When Cs2TiCl6 (Fm-3m) (+0.8% biaxial strain in the (001) plane) is calculated with DFT-r2SCAN, the average volume per atom is 31 Å³ per atom. In experiments on unstrained Cs2TiCl6 (Fm-3m), the volume is 29.64 Å³/atom (diffraction).

When rock-salt sodium fluoride (Fm-3m) is calculated with PBE0@PBE, the calculated direct band gap is 9.269 eV. In experiments on NaF (Fm-3m), the band gap is 11.9 eV.

We ran MEAM (force field) on hcp magnesium (P63/mmc) ((0001) in-plane biaxial strain of +1.5%) and found that its average volume per atom is 24 Å³ per atom. Experiment gives unstrained Mg (P63/mmc) a volume of 23.24 Å³/atom (diffraction).

We ran CHGNet 0.3.0 (machine-learned potential) on B2 AuZn (Pm-3m) ((001) in-plane biaxial strain of +0.8%) and found that its strain energy E_s is 0.013 meV/atom and its mean biaxial stress (tension positive) is 0.043 GPa.

When Be2C (Fm-3m) (at 10 GPa) is calculated with PET-OMAD-S (machine-learned potential), the average κ_L at room temperature is 135.8 W/(m·K) and the κ_l,avg (300 K, no isotope scattering) is 138.1 W/(m·K). Measurements on Be2C (cubic, Fm-3m) at ambient pressure find a thermal conductivity of 21 W/(m K) (293 K).

We ran DFT (LDA) on hexagonal Mo2CSi (P-6m2) and found that its heat of formation is -0.2 eV/atom.

When InI (P63/mmc) is calculated with MACE-MPA-0 (machine-learned potential) (remark: doubtful: it relaxed to a cell whose proportions differ from the given one's by over 8%), the Voigt–Reuss–Hill shear modulus is 5.34 GPa, the aggregate Young's modulus Y (VRH) is 14.30 GPa, the C11 is 18.14 GPa, the C12 is 11.53 GPa, the C13 is 13.77 GPa and the C33 is 21.10 GPa.

When tetragonal GaAl2AsSb2 (I-4m2) is calculated with DFT-PBEsol, the C13 is 43.42 GPa, the C33 is 85.91 GPa, the C44 is 41.04 GPa, the Poisson's ratio from the Hill-averaged bulk and shear moduli is 0.265, the empirically estimated Vickers hardness is 4.908 GPa and the longitudinal sound velocity v_l (polycrystalline) is 4.725 km/s.